Computed values

carbon (R-3m), (0001) plane strained biaxially by -2%
functional: GFN1-xTB (tight binding)
strain energy per atom: 34.09 meV per atom
⟨σ∥⟩ (tension positive): -32.86 GPa

lanthanum lutetium oxide (P3m1)
functional: GGA-PBE
calculated bandgap energy: 4.13 eV
experiment: LaLuO3 (Pnma): optical gap = 5.6 eV (at an unstated temperature, on a single crystal)

Ag-Cd-Sn compound Ag3Cd3Sn2 (Pmm2)
functional: PBE+D3
calculated bandgap energy: 0.00 eV

ScAl6C2Te2 (Pm)
functional: DFT-LDA
remark: doubtful: it includes the strain energy of another functional's geometry
E_f: -0.02 eV per atom